## transformation of H2O plus GeH2F(SiH3) into H2 plus GeHF(OH)(SiH3) under aqueous conditions, solutes in molecular (undissociated) form, 1 M in pure water, implicit solvation only
DLPNO-CCSD(T)/CBS//B3LYP-D4 plus ωB97M-V/SMD solvation results
remark: checked against only a few measurements
change in Gibbs energy on reaction at 25 °C: -17.6 kJ/mol

## amorphous InGaZnO4, O atom (bonded to 1 In and 3 Ga at 1.87 to 2.21 Å), defect-free, quenched sample 4
r2SCAN with semicore states results
remark: such values missed their lab check; a learned potential made the glass
C_Q(¹⁷O): 2.05 MHz

## amorphous In-Ga-Zn oxide (In:Ga:Zn = 1:2:1), O atom (neighbours Zn at 1.96 Å (which has 5 O), In at 2.06 Å (4 O), In at 2.10 Å (6 O); 3.04 Å from the defect) at an O vacancy holding one H (charge 0; as H on metal; the missing O was bonded to 2 In and 1 Ga; nearest metals Zn at 1.7 Å, Ga at 1.9 Å, In at 2.4 Å, In at 2.5 Å and In at 3.8 Å)
LAK on r2SCAN geometries results
remark: a learned potential made the glass; it may ionize in a larger cell; this form is never the stable one in HSE06
integrated s spin density within the atom's PAW sphere: 0.002 electrons
p contribution to the atom's net spin in its projector augmented-wave (PAW) sphere: 0.028 electrons

## cubic trinickel silicide (Ni3Si) in Pm-3m, N interstitial, most stable position, N coordination: 6 Ni, N source: N2(g)
PBEsol on rescaled r2SCAN geometries results
remark: not checked against measurements
solution energy E_sol excluding zero-point energy: 1.64 eV
dissolution energy with r2SCAN zero-point correction: 1.70 eV

## wurtzite BeO in P63mc, B on Be's site, charge -1, B relaxed off the site, no free-carrier scattering, 1e20 defects/cm³, averaged over directions
HSE06 (partly with r2SCAN force constants) + T-matrix and Boltzmann transport results
remark: the same calculation in r2SCAN missed its lab check on dopants that give free carriers; the defect's scattering is probably a little low
reduction in lattice thermal conductivity at 300 K: 62 %
Δ(1/κ) at 300 K: 4.3 m K/kW

## β-Si3N4 in P63/m, Al on Si's site next to interstitial O, in its lowest form at each charge
r²SCAN results
remark: not checked against measurements
relaxation volume in charge state +1 with the Fermi level at the valence band maximum: 7.1 Å³
charge-state +1 relaxation volume, Fermi level pinned to the conduction band edge: 9.4 Å³

## hydroxylated m-HfO2(-111) slab with 2.3 singly coordinated and 2.3 bridge-bonded OH groups per nm² of surface, surface O atom (bonded to Hf, and to Hf of the adsorbate; accepting an H bond from O; level with the adsorbate-free surface's top heavy atom) beside the adsorbed product of the step O-H* + Hf(NEt2)4 → O-Hf(NEt2)3* + HNEt2, at a coverage of 0.76/nm²
r2SCAN on r2SCAN+rVV10 geometries results
remark: the product may have lower forms
ground-state QTAIM charge of O: -1.25 e
O Bader charge (core-hole state, incl. hole charge): -0.76 e

## Cu2O(100) with 5.6 bridging OH per nm² (a model of copper's native oxide), Hf(NO3)4 adsorbed, 1.43 nm² cell, gas at 10 Pa
transition-state theory on rev-vdW-DF2//r2SCAN+rVV10 results
remark: not checked against measurements
log10 of the equilibrium site occupancy (fraction of sites) by the intact molecule at 250 °C, neglecting reactions: -2.9

## the aqueous equilibrium [Mo(H2O)6]³⁺ + NH2OH ⇌ [Mo(NH2OH)(H2O)5]³⁺ + H2O, ligand, in any protonation state: hydroxylamine
r2SCAN-D4/SMD//B3LYP-D4 with 12 explicit outer waters results
remark: the same calculation in ωB97M-V/SMD missed its lab check; the method's mean absolute error on like measurements is 1.9 log units
log10 of the complex formation constant at 25 °C: 4.9

## Al2O3-covered Al0.25Ga0.75N(0001), N atom (bonded to 3 Ga at 1.97 to 2.02 Å and 1 Al at 2.04 Å; 2.6 Å from the defect's centre; 0.7 Å into the Al0.25Ga0.75N from the interface at the N face (000-1) of Al0.25Ga0.75N) at an O vacancy (charge +2; 1.1 Å into the amorphous Al2O3 from the interface at the N face (000-1) of Al0.25Ga0.75N) in a stack
HSE06 ΔSCF results
remark: atoms' shifts narrowly missed their lab check; one small model of the interface; the glass has partly ordered; includes a wider rearrangement of the stack; not converged with the cell's size
N 1s CLS vs. the same atom with the defect absent: 0.83 eV

## Y_Al substitutional defect at the 180° DW on (10-10) in wz-AlN, IDB* in the zigzag orientation, +4% equibiaxial strain transverse to the polarization, 0 charge state, 94 Å² of boundary per defect
r2SCAN on r2SCAN+rVV10 geometries results
remark: not checked against measurements
binding energy between defect and domain wall, E_b > 0 for attraction: 0.189 eV
defect energy offset between the two domains, magnitude: 0.000 eV

## Mo_1 on clean NiAl(110)
transition-state theory on rev-vdW-DF2 with r2SCAN+rVV10's prefactor results
remark: the same calculation in r2SCAN+rVV10 missed its lab check on barriers; functionals disagree on its spin
jump rate per path in the next-easiest direction after the easiest at 25 °C: 0.021 s⁻¹
jump rate per path in the next-easiest direction after the easiest at 100 °C: 13 s⁻¹
jump rate per path in the next-easiest direction after the easiest at 250 °C: 20000 s⁻¹
jump rate per path in the next-easiest direction after the easiest at 400 °C: 1.1e+06 s⁻¹

## adsorbate-free Ru (0001) facet, C atom (in CH3; bonded to 3 H, and to 3 Ru of the surface) of reacted HfCp2Me2 (split into C11H13Hf (on Ru) and CH3 (on Ru)), at a coverage of 0.99/nm²
RPBE ΔSCF on r2SCAN+rVV10 geometries results
remark: not checked against measurements; other products may be lower
core-level C 1s binding-energy shift (relative to C bonded to 3 H and Hf in gaseous HfCp2Me2, after adding the adsorbate-free surface's work function): 0.78 eV

## bare (110) face of molybdenum, reaction [C6H17N2Si]* + Ru(tmm)(CO)3 → [C6H17N2Si]Ru(tmm)(CO)2* + CO (Ru(tmm)(CO)3 = tricarbonyl(trimethylenemethane)ruthenium) at a full inhibitor layer of bis(dimethylamino)dimethylsilane (bound by SiMe2(NMe2)2 → SiC6H17N2* + ½ H2; 2.0 per nm²), supercell area 1.54 nm², p_gas = 10 Pa
transition-state theory on optB88-vdW//r2SCAN+rVV10 results
remark: not checked against measurements; an upper limit; from a constrained structure, not a true saddle; the true top may be higher; with estimated vibrations
common logarithm of the forward reaction rate coefficient (per second, from the adsorbed state) at 250 °C: -5.3

## single N dopant replacing a host atom 3.7 Å under the Rh(100) surface, N moves off-site on relaxation
r2SCAN+rVV10 on rescaled rev-vdW-DF2 geometries results
remark: the same calculation in rev-vdW-DF2 missed its lab check on pure metals
substitutional incorporation energy (N source: gaseous NH3 minus 3/2 H2, Rh sink: crystalline Rh): 3.78 eV

## beta-Ga2O3 in C2/m, Si migration by the vacancy mechanism, path: the lowest for long-range travel within one plane, on Ga's site, paired with a vacancy of Ga, charge -2
GGA-PBEsol results
remark: depends on the cell's size; a rival form or path lies close; not checked against measurements
lowest principal value of the migration dipole tensor, P_saddle − ⟨P_ground⟩ with the ground state averaged over its orientations (positive when it dilates the lattice): -3.9 eV
intermediate principal value of the saddle-point elastic dipole tensor relative to the orientation-averaged ground state (positive = expansive): 2.2 eV
largest eigenvalue of ΔP_ij = P_ij(saddle) − ⟨P_ij(ground state)⟩ averaged over orientations (positive for lattice expansion): 10.0 eV

## indium zinc oxide (amorphous, 2 In per 1 Zn), In atom (neighbours O at 2.16, 2.20, 2.24, 2.24 and 2.28 Å; H at 1.91 Å; nearest metal Zn at 3.28 Å; 1.91 Å from the defect) at an O vacancy holding two H (charge +1; as two H on metals; the missing O was bonded to 2 In and 2 Zn; nearest metals Zn at 2.1 Å, In at 2.3 Å, In at 2.5 Å, In at 3.0 Å and Zn at 3.3 Å)
HSE06 on r2SCAN geometries results
remark: a learned potential made the glass; the structure isn't a minimum in HSE06; this form is never the stable one in HSE06
integrated s spin density within the atom's PAW sphere: -0.008 electrons
p contribution to the atom's net spin in its projector augmented-wave (PAW) sphere: 0.002 electrons
d contribution to the atomic spin moment inside the PAW sphere: 0.012 electrons

## a (100) superlattice of rutile TiO2 and GeO2, 3 and 3 cation planes in turn, stress-free, space group P2/m, the ideal rutile cell's axes
r2SCAN+rVV10 results
remark: this method missed its lab check; undoped rutile TiO2 comes out much too soft
soft-mode frequency along the a axis: 276 1/cm
b-axis soft-mode frequency: 207 1/cm
frequency of the soft mode polarized along c: 90 1/cm
proportion of the ionic dielectric response along a arising from the soft phonon: 0.82
proportion of the ionic dielectric response along b arising from the soft phonon: 0.12
ratio of the soft-mode dielectric strength to the ionic permittivity along c: 0.39

## a single Cu adatom on Cu(111) with Ag in a quarter of its top layer
r2SCAN+rVV10 results
remark: not checked against measurements; the added element's arrangement is assumed
lowest hopping diffusion barrier: 0.480 eV
exchange-mechanism migration barrier of the adatom at the surface: 1.045 eV

## gaseous AsOI, name: iodooxoarsenic
B2GP-PLYP-D3(BJ)//ωB97X-D3(BJ) results
remark: not checked against measurements
ionization energy without geometry relaxation: 10.17 eV
adiabatic IE: 9.44 eV
adiabatic electron affinity (AEA): 1.92 eV

## aqueous-phase ligand exchange [Pd(H2O)4]²⁺ + C2H2N3⁻ → [Pd(C2H3N3)(OH)(H2O)2]⁺ + H2O, ligand, in any protonation state: 1,2,4-triazole
LC-ωPBE-D3(BJ)/SMD//B3LYP-D4 with no outer waters results
remark: the same calculation in ωB97M-V/SMD missed its lab check; the method's mean absolute error on like measurements is 8.8 log units
log10 of the complex formation constant at 25 °C: 25.8

## hexagonal MgAu2Ga in P6_3/mmc
RPBE results
a: 4.4839 Å
c-axis length: 8.8609 Å
measured: a = 4.402, c = 8.54 Å (297 K, X-ray diffraction)

## wurtzite GaN with Zn on 16.7% of the cation sites and Si on 16.7% of the cation sites, (0001) film at 0% biaxial strain, one quasi-random Ga32Zn8Si8N48 cell
DFT-LDA results
remark: not checked against measurements
lattice constant a: 3.124 Å
unit-cell parameter c: 5.094 Å

## amorphous TiO2 with 4.1 OH per nm², reaction MoO2(acac)2 → MoO2(acac)* + acac* (MoO2(acac)2 = bis(acetylacetonato)dioxomolybdenum), 1.46 nm² cell, gas at 10 Pa
transition-state theory on rev-vdW-DF2//r2SCAN+rVV10 results
remark: this method missed its lab check on sticking probabilities; a higher saddle may lie on the way; a lower, reacted state exists; an unconfirmed saddle; an upper limit; crowded by its periodic images; one patch of a glass that a learned potential made; the product can fall back, so it assumes a further step that takes 1 s
log10 of the net rate per site in s⁻¹ at 150 °C, ignoring competing reactions: 0.1
log10 of the net rate per site in s⁻¹ at 250 °C, ignoring competing reactions: -2.8
log10 of the net rate per site in s⁻¹ at 350 °C, ignoring competing reactions: -5.2
log10 of the net rate per site in s⁻¹ at 450 °C, ignoring competing reactions: -6.9